Calculated properties

compound & space group & case & expt. & functional & remark & electron affinity [eV] \\
\hline
GaAl3PAs3 & Cm & (010) surface, 10.0 Å film & - & PBE+D3(BJ) & - & 4.45 \\
Ga2SeS & P3m1 & ultrathin sheet, 1-layer slab & - & HSE06@PBE & doubtful & 3.55 \\
Bi2SSeTe & - & ultrathin sheet & - & HSE & doubtful & 4.79 \\
ZrTiS4 & P21/m & (010) surface, 3.7 Å film & - & GGA-PBE & - & 4.92 \\
GaN & - & (110) film, about 11 Å thick, with In for the outermost Ga & - & GGA-PBE & - & 4.38 \\
KH2N & P4_2/ncm & (100) surface, 12.4-Å-thick slab & - & GGA-PBEsol & - & 1.48 \\
Ge4H & - & sheet, with Br for the outermost H & - & GGA-PBE & - & 5.25 \\
3R-MoTe2 & R3m & sheet, 2 layers & MoTe2 (P63/mmc): electron affinity = 4.14 eV (film, 5.6 nm, UPS valence edge combined with the Tauc gap) & HSE06@PBE & doubtful & 3.41 \\
Ga2PAs & Pmn21 & (100) surface, 3.9 Å film & - & GGA-PBEsol & - & 3.77 \\
InCl & Cmcm & (001) surface, 6.8-Å-thick slab & - & GGA-PBE & - & 3.07 \\
orthorhombic CaH2 & - & (010) surface, 5.3-Å-thick slab & - & GGA-PBEsol & - & 1.17 \\
ilmenite-type ZnGeO3 & R-3 & (11-20) surface, 10.0-Å-thick slab & - & GGA-PBEsol & doubtful: the cells may differ in a second way, such as a distortion that only some of them made, so their differences needn't come from the stated change & 5.45 \\
alpha-quartz SiO2 & - & (0001) surface, 7.3-Å-thick slab & SiO2 (amorphous): electron affinity = 0.9 eV (298 K) & GGA-PBEsol & - & 4.92 \\
AlIn2Sb3 & I-4m2 & (100) surface, 9.2-Å-thick slab & - & r²SCAN & - & 3.84 \\
Ga3Se2S & Cm & ultrathin sheet, 2L & - & PBE+D3(BJ) & - & 3.96 \\
InScN2 & P4/mmm & (110) surface, 9.1-Å-thick slab & - & GGA-PBEsol & - & 3.75 \\
GeTe & - & (11-20)-cut slab, around 13 angstroms thick, outermost germanium swapped out for lead & - & GGA-PBE & - & 3.65 \\
C & - & O_C in a sheet, 1/32 substitution & - & DFT-LDA & - & 3.79 \\
Ge4SSeTe2 & Pm & ultrathin sheet, 1-layer slab & - & HSE06@PBE & doubtful & 3.57 \\
KF & Fm-3m & (001) surface, 8.1-Å-thick slab & - & PBE+D3 & - & 0.68 \\
BN & - & sheet, under +1.6% of biaxial strain in its plane & - & optB88-vdW & - & 1.54 \\
La3YO6 & P3m1 & (11-20) surface, 7.7 Å film & - & GGA-PBE & - & 1.16 \\
Zn2CdMgO4 & P3m1 & (11-20) surface, 5.0-Å-thick slab & - & PBEsol+D3(BJ) & - & 4.07 \\
HgCd2SeTe2 & P3m1 & (11-20) surface, 9.0-Å-thick slab & - & GGA-PBEsol & - & 4.22 \\
Al3P2As & Imm2 & (100) surface, 11.8-Å-thick slab & - & HSE06@PBE & - & 4.14 \\
Cd3MgTe4 & R3m & (11-20) surface, 11.5-Å-thick slab & - & GGA-PBEsol & - & 3.84 \\
wurtzite ZnTe & P63mc & (10-10) surface, 11.1 Å film & ZnTe (zincblende, F-43m): electron affinity = 3.53 eV & GGA-PBEsol & - & 3.50 \\
BaSbBr & Fdd2 & (010) surface, 7.7-Å-thick slab & - & PW91 & - & 2.94 \\
AlB3N4 & - & ultrathin sheet & - & PBE+D3(BJ) & - & 1.50 \\
pyrite-type RuS2 & - & (001) surface, 11.2-Å-thick slab & - & GGA-PBEsol & - & 4.33 \\
karrooite (MgTi2O5) & Cmcm & (001) surface, 10.0 Å film & - & LDA+U & - & 3.62 \\
Na2KAsO4 & I-42m & (100) surface, 8.6-Å-thick slab & - & r²SCAN & - & 2.68 \\